Computed values

## Fr2MoAgCl6 (space group Fm-3m, cubic), constrained to the Fr2MoAgBr6 lattice
PBEsol+SOC results
highest spin moment of any atom: 2.527 Bohr magnetons
maximum on-site orbital magnetic moment (absolute value): 0.091 Bohr magnetons

## GdGa3O6 (space group R3, rhombohedral)
PBEsol+U results
net magnetic moment μ: 0.70 μB/atom

## ZrPt5As (space group P4/mmm)
PBEsol results
DOS near EF (about ±0.2 eV): 0.389 states/eV per atom
G_VRH: 54.62 GPa
aggregate Young's modulus Y (VRH): 151.0 GPa
single-crystal elastic constant C11: 281.4 GPa
single-crystal elastic constant C12: 200.6 GPa
single-crystal elastic constant C13: 174.5 GPa

## CdSnAsSb (space group R3m, rhombohedral), under uniaxial strain of +4.5% in the [0001] direction
HSE06 results
calculated E_gap: 0.00 eV

## Ba2AgAuSb2 (space group Pc), +0.5% uniaxial strain along [100]
HISS results
calculated E_gap: 0.53 eV

## GeTe2 (space group P41212, tetragonal)
r2SCAN-L results
mean atomic volume: 34.8 Å³ per atom

## InAl3P3Sb (space group Pmm2, orthorhombic), under biaxial strain of -3% in the (001) plane
r2SCAN+rVV10 results
E_strain: 15.98 meV per atom
half-trace of the in-plane stress tensor (compression negative): -3.729 GPa

## Al2AsP (space group R3m)
TASK results
hole effective mass mh* harmonically averaged over directions: 0.376 m0

## HgZnSTe (space group I212121)
PBEsol results
enthalpy of formation: -0.36 eV atom⁻¹

## theta-Al2O3, under uniaxial strain of -1.5% in the [010] direction
BLYP results
calculated minimum direct band gap: 5.382 eV
expt.: unstrained Al2O3 (α, R-3c): band gap = 8.8 eV (300 K)

## 1T-TiSe2, +3% [1-100]/[0001] shear strain
r2SCAN+D3(BJ) results
average nearest-neighbor distance: 2.543 Å
shortest Ti–neighbor distance in the first coordination shell: 2.543 Å
longest Ti bond length in the first coordination shell: 2.548 Å

## Nb6IrSn (space group Pm-3)
HSEsol results
mean atomic volume: 17.2 Å³ per atom

## HfTiGe2O8 (space group Cmm2, orthorhombic)
LDA results
remark: doubtful: it includes the strain energy of another functional's geometry
enthalpy of formation: -2.80 eV atom⁻¹

## Pd2Au (space group I4/mmm, tetragonal)
OFR2 results
mean atomic volume: 15.4 Å³ per atom

## PtSeTe (space group P-3m1, trigonal), under uniaxial strain of -1.5% in the [1-100] direction
BEEF-vdW results
DOS near EF (about ±0.2 eV): 0.399 states/eV per atom
E_strain: 1.534 meV per atom
uniaxial stress σ (positive in tension): -1.362 GPa

## Zn2STe (space group P3m1), -1.2% biaxial strain in the (11-20) plane
HISS results
calculated E_gap: 1.56 eV
expt.: unstrained ZnS0.5Te0.5 (alloy): band gap = 2.36 eV

## Cu5Ge (space group R32, rhombohedral)
PBEsol results
remark: without LO-TO splitting
highest optical phonon frequency at Γ: 249 cm-1

## CrNi3S4 (space group P-43m, cubic)
r2SCAN results
D_calc: 4.276 g/cm3
average nearest-neighbor distance: 2.167 Å
lattice parameter a: 5.172 Å
average distance from the Cr site to its 4 nearest neighbors: 2.142 Å

## KLu2NbO6 (space group C2/m)
r2SCAN+D3(BJ) results
remark: doubtful
hole effective mass mh* harmonically averaged over directions: 1.966 m0

## o-MAX TiMo2AlC2
LAK results
remark: doubtful: it includes the strain energy of another functional's geometry
enthalpy of formation: -0.49 eV atom⁻¹

## MgAcSnBr (space group R-3m, rhombohedral)
LDA results
remark: doubtful: it includes the strain energy of another functional's geometry
enthalpy of formation: -1.12 eV atom⁻¹

## Ir4Ni (space group Immm, orthorhombic)
PBEsol results
elastic Debye temperature θD: 428.6 K

## CuSiO3 (space group R-3, rhombohedral)
PBEsol results
calculated E_gap: 0.00 eV
expt.: CuSiO3 (dehydrated dioptase, R-3): band gap = 3.52 eV (powder, 300 K, UV-VIS reflectance)

## WCo3Si4 (space group R3, rhombohedral)
vdW-DF3-opt2 results
DOS near EF (about ±0.2 eV): 0.727 states/eV per atom